Simulation summary

AgTeS2 [Pmn2_1], pressurized to 1 GPa / r2SCAN / mean atomic volume: 24 A^3/atom
Ti3Cu4 [I4/mmm], -1.6% uniaxial deformation along [001] / PBEsol / mean atomic volume: 13 A^3/atom; vs experiment: unstrained Ti3Cu4 (I4/mmm): volume = 13.86 Å³/atom (diffraction)
In3AlP2Sb2 [Amm2], -1% uniaxial strain along [100] / r2SCAN / mean atomic volume: 29 A^3/atom
TiNbSn2As2 [P4mm] / HSE06 / mean atomic volume: 20 A^3/atom
bismuth diselenide [C2/m], +1.5% (001) biaxial strain / r2SCAN+D3(BJ) / mean atomic volume: 28 A^3/atom
Hf3Ru4Ge4 [Immm] / r2SCAN / mean atomic volume: 16 A^3/atom
LiInGeS4 [I-4] / WC / mean atomic volume: 24 A^3/atom
CoNi2Sb8 [P-1] / PBEsol / mean atomic volume: 22 A^3/atom